crystal; space group; functional; V/N [Å3/atom]; observed
Ba2Mg2WSb2O12; C2/m; r2SCAN; 15.3; -
Ra2LaI2Br5; P21/m; r2SCAN+rVV10; 36.3; -
Cl6 Pd1 Sr1; No. 216; r2SCAN+rVV10; 25.7; -
C4 Co1 Na1 O4; No. 215; r2SCAN; 21.1; C4 Co1 Na1 O4 (Pbcm): volume = 17.49 Å³/atom (diffraction)
Ca4 Cu3 Ir1 N4; No. 65; PBEsol; 15.2; -
Ti2AlB2; R-3m; r2SCAN; 12.1; -
HgTl3Bi; Imm2; r2SCAN+rVV10; 29.1; -
Ca1 Mg1 Zn4; No. 216; r2SCAN; 17.9; -
Pb1 Pd1 Th1; No. 189; r2SCAN+rVV10; 24.2; -
Ag1 I2 Y2; No. 164; PBE; 35.5; -
CsScPb; P4/nmm; r2SCAN; 40.3; -
SrTiSi2O7·3H2O; No. 1; r2SCAN; 9.8; -
Cd1 Cs4 P2; No. 166; r2SCAN+rVV10; 44.2; -
Ga3 Hg1; No. 221; r2SCAN+rVV10; 19.2; -
Ga2 Ge1 S4; No. 3; r2SCAN+rVV10; 21.8; -
CsNbO3; C2/m; r2SCAN; 17.8; CsNbO3 (P21/c): volume = 18.67 Å³/atom (diffraction)
O1 Sr1 Te1 Zn1; No. 160; r2SCAN; 23.4; -
Ba1 N3 W1; No. 1; PBEsol; 15.2; -
S2 Sn1; No. 141; r2SCAN+rVV10; 24.6; -
Ag1 Al1 Te2; No. 115; r2SCAN; 30.7; Ag1 Al1 Te2 (I-42d): volume = 29.31 Å³/atom (diffraction)
Al1 K1 Te2; No. 15; r2SCAN+rVV10; 35.1; -
Cl8 Mg1 O6 Tb6; No. 115; r2SCAN+rVV10; 18.1; -
Bi3 I1 Te1; No. 160; r2SCAN+rVV10; 37.6; -
Li1 Zn2; No. 227; r2SCAN; 15.3; -